Calculated properties

[r2SCAN, Reuss's bound at 300 K] scheelite SrWO4 (I41/a): Reuss bulk modulus KR at 300 K (r2SCAN) = 68.7 GPa [experimental value: bulk modulus 63 GPa (scheelite, powder, ADXRD in diamond-anvil cell)]
[DFT (r2SCAN)] tetragonal HfTi4Bi4 (I4/m, No. 87): largest site-resolved magnetic moment = 0.88 μ_B, Js = 0.24 T, Fermi-level spin polarization magnitude = 38 %, energy advantage of parallel spin alignment over the best alternative arrangement = 7 meV per magnetic atom
[DFT (r2SCAN)] CsLi2Cl3 (Pbcn): magnetic moment = 0.00 μB per atom
[DFT (r2SCAN)] tetragonal DyZrSb (I4/mmm, No. 139) (remark: 4f moments left out; the magnetic order is undecided): magnetic moment = 0.07 μB per atom